Computed values

At the r2SCAN level, the neutral C interstitial in Ni4YZn8 (C2/m, no. 12) (26-atom cell, chemical potentials of the pure elements) shows an energy of formation of 2.1 eV.
According to optB88-vdW, CuHf2Zn6 (P-3m1, no. 164) has a density of electronic states g(E) within roughly 0.4 eV on either side of the Fermi level of 0.598 states/eV per atom.
At the PBEsol level, Cr substituting for Mn in MnAl12 (Im-3) (1 in 4) shows a density of electronic states g(E) within roughly 0.4 eV on either side of the Fermi level of 0.320 states/eV per atom.
At the PET-MAD-S 1.6 (machine-learned potential) level, La2IrPd (Amm2) shows a heat of formation of -0.8 eV atom⁻¹.
At the PBEsol level, the (110) surface of Pd2Sc3Zn (P4/mmm, no. 123) (thickness t = 4.7 Å) (remark: doubtful) shows a density of electronic states g(E) within roughly 0.2 eV on either side of the Fermi level of 0.911 states/eV per atom.
According to HSE06, a Te atom occupying a S lattice site (site 2 of 3) in Hg2S3SeZn2 (Pm, no. 6) (1/12 substitution) has a calculated largest eigenvalue gap in the neighborhood of the Fermi level of 1.227 eV and a calculated E_gap (HOMO-LUMO) of 1.227 eV.
At the SCAN+rVV10 level, a neutral Se vacancy (next to 1 Pt and 2 Sn) in a sheet of Sn2PtS4Se2 (27-atom cell) (remark: doubtful) shows an E_vac − E_VBM of 5.9 eV.
At the r2SCAN level, Cd3SSe2Te3Zn3 (Cm, no. 8) shows an alloy formation enthalpy from the Cm parent compounds Cd3Zn3S4Se2 and Cd3Zn3Te4Se2 of 20.98 meV per atom.
According to PBEsol, a (010)-oriented film of CdSbTl (around 10 angstroms thick, outermost thallium swapped out for sodium) has a calculated minimum direct energy gap of 0.761 eV.
According to M06-2X, a neutral S vacancy (next to 5 Pb and 1 Sn) in Pb6CdSnS8 (P2/m) (32-atom cell) has a calculated largest eigenvalue gap in the neighborhood of the Fermi level of 2.583 eV and a calculated E_gap (HOMO-LUMO) of 2.583 eV.
According to PBEsol+DMFT, a (100)-oriented film of MnPd8V2 (thickness: approx. 13 Å, indexing: ordered cell, substitution: Ag for outermost Pd) has a maximum dynamically screened moment of a d shell in the paramagnetic state of 3.980 Bohr magnetons and a max. instantaneous d moment of 4.064 Bohr magnetons.
At the HSE06 level, a La atom occupying a Sc lattice site (next to 8 Mg and 6 Sc) in CaMg5Sc4 (P4/mmm, no. 123) (1/16 substitution) shows a ΔE_sub of 0.0 eV.
At the SevenNet-l3i5 (machine-learned potential) level, Ba2CaCu2O6Zn (P4/mmm, no. 123) shows an atomic volume of 16 Å3/atom.
According to r2SCAN, the (001) surface of B2GdRu2 (Fddd, no. 70) (thickness t = 4.9 Å) has a calculated energy band gap of 0.0 eV.
At the r2SCAN level, the (11-20) surface of CuPdSn2 (P-3m1, no. 164) (thickness t = 8.2 Å) shows a mean nearest-neighbour distance of 2.646 Å, a separation of the film's two opposite outermost atomic planes of 6.084 Å and a min. internuclear distance of 2.627 Å.
According to r²SCAN+rVV10, the (110) surface of CoInIrSc (F-43m, no. 216) (thickness t = 8.9 Å) has a calculated energy band gap of 0.0 eV.
At the HISS+SOC level, CuInSe3Sr (P2_1/m, no. 11) shows a calculated energy band gap of 1.5 eV.
At the PBEsol level, a neutral V vacancy (site 3 of 3) in a sheet of WV3Se8 (36-atom cell, from the pure elements) shows an energy of formation of 4.6 eV.
At the PBEsol level, a neutral Co-site vacancy in Ag4Al3Co (R3m, no. 160) (calculated in a cell of 32 atoms) shows a density of electronic states g(E) within roughly 0.4 eV on either side of the Fermi level of 0.415 states/eV per atom, a spin polarization near the Fermi level of -5.01 %, a total magnetic moment per cell of 1.121 Bohr magnetons and a largest atomic spin magnetic moment of 0.337 Bohr magnetons.
According to HSE06, a (100)-oriented film of As2Au4Ba (thickness: approx. 12 Å, indexing: ordered cell, substitution: Cu for outermost Au) has a work function of 4.6 eV.
According to r²SCAN+D3(BJ), Br2IZr (Cmcm, no. 63) (remark: doubtful: the cell's symmetry or starting geometry may have kept it from a lower structure) has a calculated energy band gap of 0.0 eV.
At the HSE06 level, a (11-20) film of ScAuIn (about 9 Å thick, with Al for the outermost In) shows a density of electronic states g(E) within roughly 0.2 eV on either side of the Fermi level of 0.683 states/eV per atom.
At the SCAN+rVV10 level, a Ti atom occupying a Ga lattice site (site 3 of 6) in AlAs4Ga6P3 (Cm, no. 8) (1/18 substitution) (remark: doubtful: it includes the strain energy of another functional's geometry) shows a ΔE_sub of 0.5 eV.
At the HSE03 level, an ultrathin sheet of Se2Zr (P-6m2, no. 187) (thickness of 2 layers) shows a calculated minimum direct energy gap of 1.620 eV. In the lab, bulk Se2Zr (P-3m1) shows a smallest direct gap of 1.61 eV.